{"formula": "Hf2NiSb", "sg": "#11", "xc": "DFT (r2SCAN)", "d(log moment)/d(log volume)": 7.83, "bulk modulus (K) [GPa]": 134}
{"formula": "Sr2Cu2TeSF2", "sg": "P4mm", "xc": "DFT (r2SCAN)", "number of electrons in occupied 3d states per Cu atom": 9.8, "DOS-weighted average of E − E_VBM over occupied Cu 3d states [eV]": -2.26, "number of electrons in occupied 5s states per Te atom": 1.8, "DOS-weighted average of E − E_VBM over occupied Te 5s states [eV]": -11.58, "number of electrons in occupied 5p states per Te atom": 5.1, "DOS-weighted average of E − E_VBM over occupied Te 5p states [eV]": -3.01}
{"formula": "CsMgUSe3", "sg": "#11", "xc": "r2SCAN+rVV10", "U local moment [μB]": 2.66}
{"formula": "YPd3Zn2", "sg": "P6/mmm", "xc": "DFT (r2SCAN)", "volume-normalised absorption cross-section of a small spherical particle in water over 400–700 nm [μm²/μm³]": 22, "volume-normalised absorption cross-section of a small spherical particle in water over 700–1350 nm [μm²/μm³]": 4.2}
{"formula": "C6H4B2O4", "sg": "#61", "xc": "r2SCAN+rVV10", "volume per atom [Å³ per atom]": 9.9, "experiment": "volume = 10.49 Å³/atom (150 K, diffraction)"}
{"formula": "LaVB4", "sg": "P6/mmm", "xc": "DFT (r2SCAN)", "ρλ product along the least favorable axis [×10⁻¹⁶ Ω m²]": 38.1}
{"formula": "K2GaF5", "sg": "#12", "xc": "DFT (r2SCAN)", "number of electrons in occupied 3p states per K atom": 6.0, "DOS-weighted average of E − E_VBM over occupied K 3p states [eV]": -9.17, "number of electrons in occupied 4s states per Ga atom": 0.4, "DOS-weighted average of E − E_VBM over occupied Ga 4s states [eV]": -4.61, "number of electrons in occupied 4p states per Ga atom": 0.6, "DOS-weighted average of E − E_VBM over occupied Ga 4p states [eV]": -2.62}
{"formula": "BaZnSiS4", "sg": "#43", "xc": "r2SCAN+rVV10", "elastic constant C44 [GPa]": 16.4, "elastic constant C55 [GPa]": 30.2, "elastic constant C66 [GPa]": 14.3}
{"formula": "MnTa2Se6", "sg": "C2/m", "xc": "r2SCAN+rVV10", "average Bader charge of Mn [e]": 1.15, "average Bader charge of Ta [e]": 1.73, "average Bader charge of Se [e]": -0.77}
{"formula": "Rb3Bi2UTe6", "sg": "#12", "xc": "r2SCAN+rVV10 shifted to the HSE06 gap", "index of refraction at 589 nm for light polarized perpendicular to the ab-plane": 2.84, "589 nm refractive index along an indicatrix axis inclined at 43° to a": 3.12, "RI at 589 nm (vibration direction 43° from b)": 3.14}
{"formula": "Ni3AgSb8", "sg": "#148", "xc": "DFT (r2SCAN)", "number of electrons in occupied 5p states per Sb atom": 3.3, "occupied Sb 5p band center relative to the Fermi level [eV]": -3.25}
{"formula": "Sr2CaBi2", "sg": "#164", "xc": "r2SCAN + SOC", "valence-band spin splitting [meV]": 0.00, "valence-band spin-splitting strength α_v [eV Å]": 0.00, "conduction-band spin splitting Δ_c [meV]": 0.00, "conduction-band spin-splitting coefficient α [eV Å]": 0.00}